First-principles data

| Crystal | Space group | System | experiment | Method | Remark | Theoretical energy gap [eV] |
|---|---|---|---|---|---|---|
| Ba$_{10}$CaLa | I4/mmm, #139 | - | - | HLE17 | - | 0.0 |
| Ga5P4As | R3m | on the lattice of Ga5P4Sb | unstrained GaP0.8As0.2 (alloy, F-43m): band gap 2.06 eV (polycrystal, indirect, photovoltaic and luminescence) | PBEsol | - | 0.9 |
| Zr$_{4}$PbGe | Imma, #74 | - | - | HSE06 | - | 0.0 |
| HfVW2 | Cmmm | - | - | PBEsol+DMFT | - | 0.0 |
| HfZrSn$_{2}$O$_{8}$ | Immm, #71 | - | - | GW (G0W0@HSE06) | - | 4.6 |
| Li2ThGeSeS3 | Pm | - | - | TASK | - | 2.1 |
| AlTe (aluminum monotelluride) | Fm-3m, #225 | -1.5% uniaxial strain parallel to [001] | - | HSE06 | - | 0.0 |
| PbSe$_{2}$ (lead diselenide) | I4/mcm, #140 | -0.75% uniaxial strain parallel to [100] | - | optB88-vdW | - | 0.0 |
| AlHfIr₂Sr | I4̄m2 | - | - | HSE06 | - | 0.0 |
| Mg3Cd2ZnSe6 | P3m1 | on the lattice of Mg3Cd2ZnS6 | - | LMBJ | - | 2.7 |
| K$_{2}$SnBr$_{4}$ | C2/m, #12 | - | - | rev-vdW-DF2 | doubtful: it relaxed to a cell whose proportions differ from the given one's by over 8% | 2.4 |
| NbSnSe$_{2}$ | P-6m2, #187 | - | - | PBEsol | - | 0.0 |
| Sr$_{2}$HfPtO$_{6}$ | C2/m, #12 | - | - | r2SCAN | - | 2.2 |
| B$_{2}$CSe | I-42d, #122 | with the lattice vectors of B$_{2}$CS | - | PBEsol | - | 0.5 |
| Sn$_{2}$Si$_{2}$CGe$_{3}$ | Amm2, #38 | external pressure of 2 GPa | - | LDA | - | 0.0 |
| Hf$_{2}$Nb$_{2}$Al$_{3}$ | P6/mmm, #191 | with the lattice vectors of Hf$_{2}$Zr$_{2}$Al$_{3}$ | - | HSE06 | - | 0.0 |
| HfTa$_{2}$Cu | P4/mmm, #123 | - | - | HSE06 | - | 0.0 |
| CaAuLiGe$_{2}$ | I-4m2, #119 | - | - | r2SCAN+rVV10 | - | 0.0 |
| Co$_{2}$Al$_{2}$PbSi | Imma, #74 | with the lattice vectors of Co$_{2}$Al$_{2}$SiGe | - | LDA | - | 0.0 |
| K4CdP2 | R-3m | on the lattice of K4CdAs2 | - | r2SCAN | - | 1.1 |
| MgS2 | Pnnm | on the lattice of MgSe2 | - | r2SCAN | - | 2.0 |
| fcc Ca | Fm-3m | +3% uniaxial strain along [111] | unstrained Ca (Fm-3m): band gap 0 eV (a metal, no gap) | GW (G0W0@PBEsol) | - | 0.0 |
| MgTiRhTl | F-43m, #216 | - | - | HSE06 | - | 0.7 |
| Ga$_{2}$Al$_{4}$N$_{3}$As$_{3}$ | Cm, #8 | +1.6% uniaxial strain parallel to [100] | - | HSE06 | doubtful: this method may have relaxed the cell to another structure than the given one | 0.7 |